[r2SCAN+rVV10] Cd11Zn4NbTe16 (space group Fmm2): bulk modulus = 44 GPa
[r2SCAN] CuMnO2 (space group C2/m): shear modulus = 45 GPa, Young's modulus = 121 GPa
[r2SCAN+rVV10] SnSb4Te7 (space group P-3m1): density = 6.36 g/cm³, energy above competing phases = 0 meV/atom, cohesive energy = 2.84 eV/atom
[r2SCAN+rVV10] Sr3Hf2O7 (space group Pbcn): shear modulus = 65 GPa, Young's modulus = 170 GPa
[r2SCAN+rVV10] BaNi2Sb2 (space group C2/m): net moment = 0.0 μB per atom
[r2SCAN] strontium indate (SrIn2O4) (space group Pnma), (001) surface: ionization potential = 5.6 eV
[HSE06] chalcopyrite silver indium sulfide (space group I-42d): net moment = 0.0 μB per atom
[HSEsol] Cs16Ag8LuSc7Br48 (space group Fm-3m): volume = 33 Å³ per atom
[HSE06] UTiNb2O10 (space group Fddd): calculated least direct gap = 4.05 eV, calculated band gap with spin-orbit coupling = 3.81 eV
[RPBE] NbPtGe (space group Pnma), (210) surface: adsorption energy of O by RPBE = -1.00 eV
[r2SCAN+rVV10] CaSbS2Br (space group C2/m): bulk modulus = 33 GPa
[HSE06] scheelite-type calcium molybdate (space group I4_1/a): calculated least direct gap = 4.85 eV [experiment: band gap 3.79 eV (tetragonal scheelite, powder, UV-vis diffuse reflectance)]
[HSE06] zinc pyrovanadate (Zn2V2O7) (space group P-1): calculated least direct gap = 3.80 eV
[r2SCAN] W15Mo16Bi (space group F-43m): density = 14.62 g/cm³, energy above competing phases = 95 meV/atom, cohesive energy = 6.53 eV/atom, states at Fermi level = 0.38 per eV per atom
[r2SCAN] Hf2Zr2N3 (space group C2/m), single phosphorus impurity atom: heat of solution of P = -1.02 eV, heat of solution of P at saturation = 2.41 eV, change of volume by one atom of P = 12.1 Å³
[r2SCAN] BaZrN2 (space group P4/nmm): static permittivity that screens a point charge = 29.6
[the study of adsorption in HSE06+D4 (starting from r2SCAN's structures)] magnesium tetraboride (MgB4) (space group Pnma), (210) surface: adsorption energy of O by HSE06+D4 = -2.02 eV, adsorption energy of S by HSE06+D4 = -1.94 eV, adsorption energy of O less that of S by HSE06+D4 = -0.081 eV
[PBEsol] Ag7Ga5 (space group C2/m): energy of formation = 0.0 eV per atom
[r2SCAN] ordered Rb0.25Na0.75Li3GeO4 (space group I4/m): electronic permittivity by r2SCAN = 2.73
[r2SCAN] In2TeS4 (space group I4/m), v_S[0]: change of the net moment by a vacancy = 0.00 μB
[r2SCAN+rVV10] CrUSe4 (space group P2_1/m): net moment = 0.0 μB per atom
[r2SCAN] ordered BeSe0.5S0.5 (space group P-4m2), (100) surface: surface energy = 0.6 J/m²
[HSEsol] Tl24Hg7SnBr40 (space group I-4m2): calculated band gap = 2.3 eV
[r2SCAN] LaAl2Si2 (space group P-3m1), (10-12) surface: surface energy = 0.9 J/m²